Simulation summary

fcc cobalt | EAM (force field) | modulus of rigidity (Hill average) 59.92 GPa | Young's modulus E in the Hill approximation 161.4 GPa | elastic constant C11 213.5 GPa | elastic constant C12 157.5 GPa | elastic constant C44 99.08 GPa | ν_H 0.347 [experimental value: Young's modulus 199.7 GPa (β (fcc), 298 K), C11 225 GPa (298 K), C12 160 GPa (298 K), C44 92 GPa (298 K), Poisson's ratio 0.337 (β (fcc), 298 K); Co (hcp (A3), P63/mmc): shear modulus 79.92 GPa]
trigonal Al2AsBi (P3m1) | mBJ (remark: doubtful: the gap is so narrow that the bands may be inverted) | average electron effective mass 0.10 m_e
3R-MoSe2 (R3m), +1.5% biaxial strain in the (0001) plane | PBE+D3(BJ) | ε_⊥ (normal to the (0001) plane) -0.918 %
tetragonal Zr2LaNaO6 (P4/mmm) | PBE (remark: doubtful) | orientationally averaged effective hole mass (harmonic average) 1.711 m_e